Simulation summary

According to rSCAN, Ga2AlP2N [Cm, monoclinic] has a theoretical band-gap energy of 0.73 eV. According to PBE0@PBE, ordered Ga0.5Al0.5N [P4/mmm, tetragonal] has a theoretical band-gap energy of 3.08 eV. When BAs (F-43m) is measured, the band gap is 1.82 eV (cubic (zinc blende), single crystal, 300 K, UV-visible absorption). At the DFT-LDA level, c-BAs shows a theoretical band-gap energy of 1.11 eV. According to HSE06@PBE, In2BP3 [I-4m2, tetragonal] has a theoretical band-gap energy of 1.01 eV.